Simulation summary

[B3LYP] HLiO (space group P4/nmm, tetragonal): volume = 10 A^3/atom; vs measured: volume = 9.08 Å³/atom (diffraction)
[r2SCAN+D3] o-MnO3Tb (remark: 4f levels left out): calculated direct gap Eg^dir = 1.14 eV; vs measured: smallest direct gap = 1.7 eV (single crystal, 295 K, ellipsometry)
[optB88-vdW] K3NaSe8Sn3 (space group P4/nbm, tetragonal): calculated band gap = 1.3 eV; vs measured: K3NaSe8Sn3 (tetragonal): band gap = 2.2 eV
[B3LYP] Cs2KMnF6 (space group Fm-3m): volume = 19 A^3/atom
[hybrid DFT (HSE06)] ε-I4Te, on the r2SCAN+rVV10 structure: calculated band gap = 2.2 eV
[DFT (r2SCAN)] ClNbO8Pb2Se2 (space group P2_1, monoclinic): lattice constant a = 8.656 Å, cell length b = 5.429 Å, unit-cell edge length c = 10.803 Å, lattice angle β = 112.31 deg
[r2SCAN+rVV10, corrected for spin-orbit coupling] B2 CoHf (space group Pm-3m, cubic): formation energy from the elements = -0.4 eV atom⁻¹; vs measured: formation enthalpy = -95 kJ/mol (experimental value quoted from Guo and Kleppa)
[vdW-DF2] B2 NiAl (space group Pm-3m): lattice constant a = 2.936 Å; vs measured: a = 2.881 Å (B2)
[PBE0] HgF2 (space group Fm-3m): lattice constant a = 5.561 Å; vs measured: a = 5.55 Å (fluorite type (C1))
[DFT (PBE)] GdIn3 (space group Pm-3m): lattice constant a = 4.678 Å; vs measured: a = 4.61 Å (AuCu3 type, X-ray diffraction)
[DFT (PBE)] AlB2-type HfB2 (space group P6/mmm): volume = 10 A^3/atom; vs measured: volume = 9.90 Å³/atom (diffraction)
[PBE+D3] BaFe2Se3 (space group Pnma): formation energy from the elements = -0.9 eV atom⁻¹
[DFT (r2SCAN)] L12 Rh3Zr: cohesive energy (Ec) = 6.24 eV atom⁻¹
[rVV10] LiNiO4P (space group Pnma, orthorhombic): volume = 10 A^3/atom; vs measured: volume = 9.81 Å³/atom (diffraction)
[LAK] Si2U (space group I4_1/amd, tetragonal) (remark: in its own antiferromagnetic order): net magnetic moment μ = 0.0 Bohr magnetons per atom
[DFT (PBE)] Pb3Sc5 (space group P6_3/mcm, hexagonal): lattice constant a = 8.562 Å, unit-cell edge length c = 6.199 Å; vs measured: a = 8.467, c = 6.158 Å (diffraction)